First-principles data

crystal & symmetry & theory & remark & formation enthalpy [eV atom⁻¹] & observed \\
\hline
K2Li2HfTe4 & C2/m & PET-OMAD-S+D3(BJ) (machine-learned potential) & - & -1.0 & - \\
VW3S4Te4 & #156 & TPSS & doubtful: it includes the strain energy of another functional's geometry & -0.3 & - \\
Lu2TaNbO8 & #3 & r²SCAN & - & -3.5 & - \\
C12Cl8N4S2 & #12 & rVV10 & - & 0.2 & - \\
Mn2FeGa & #123 & rMS-RPBEl & doubtful & -0.1 & - \\
BaSBr & #71 & MS1 & - & -2.0 & - \\
RuIrCo & #156 & optB88-vdW & doubtful: it includes the strain energy of another functional's geometry & 0.0 & - \\
VSSe & #8 & r2SCAN+D3(BJ) & - & -1.0 & - \\
MnNi5Ga6 & Immm & PBEsol & not the ground state & -0.3 & - \\
ordered Sc3Hf0.5Zr0.5 & #25 & PBEsol & - & 0.0 & - \\
CaScAl6 & P4/mmm & PET-OMat-S (machine-learned potential) & - & -0.3 & - \\
ordered Mg0.125Hg0.875Te & #121 & PBEsol & - & -0.2 & - \\
CdScBi & #129 & LDA & - & -0.4 & - \\
Pd2In & #12 & PET-OMat-S (machine-learned potential) & - & -0.5 & Pd2In (Pnma): formation enthalpy = -181.2 kJ/mol (powder, 320 K, liquid-tin solution calorimetry) \\
CaBiF6 & #12 & MS-PBEl & doubtful: it includes the strain energy of another functional's geometry & -2.5 & - \\
SrLi2O2 & #141 & PBEsol & - & -2.1 & - \\